DFT results

compound & symmetry & system & experiment & theory & remark & calculated band gap [eV] \\
\hline
Tm3AlO6 & Cmc21 & - & - & DD-RSH-CAM & 4f levels left out & 7.5 \\
rhombohedral AlAsInSb & R3m & - & - & G0W0 with spin-orbit coupling & - & 0.7 \\
Li2Mo3Te4 & P-1 & - & - & DFT (r2SCAN) & - & 0.9 \\
Na2Mg5Al18O32F2 & R-3m & - & - & hybrid DFT (HSE06) & - & 5.6 \\
rhombohedral barium iridium oxide (Ba4Ir3O12) & R-3m & - & - & hybrid DFT (HSE06) & - & 1.3 \\
η-carbide-type Ir2OTi4 & - & nonmagnetic calculation & Ir2OTi4 (Fd-3m): band gap = 0 eV (metallic, no gap) & DFT (r2SCAN) & - & 0.0 \\
hexagonal AlFS & P-6m2 & - & - & DD-r²SCANH & - & 4.8 \\
tetragonal tungsten osmium silicide (W8OsSi18) & I4/mmm & - & - & DFT (r2SCAN) & - & 0.0 \\
orthorhombic I2Nb40Rb2Sb11Se4 & Imm2 & - & - & r²SCAN+rVV10 & - & 0.0 \\
orthorhombic Al2GeMnN4 & Pmn2_1 & - & - & hybrid DFT (HSE06) & - & 3.7 \\
monoclinic Al2Te3 (aluminium telluride) & Cc & - & Al2Te3 (phase not stated): band gap = 2.5 eV & hybrid DFT (HSE06) & - & 2.2 \\
orthorhombic B6GeLi & Cmce & - & - & DD-RSH-CAM with spin-orbit coupling & - & 2.7 \\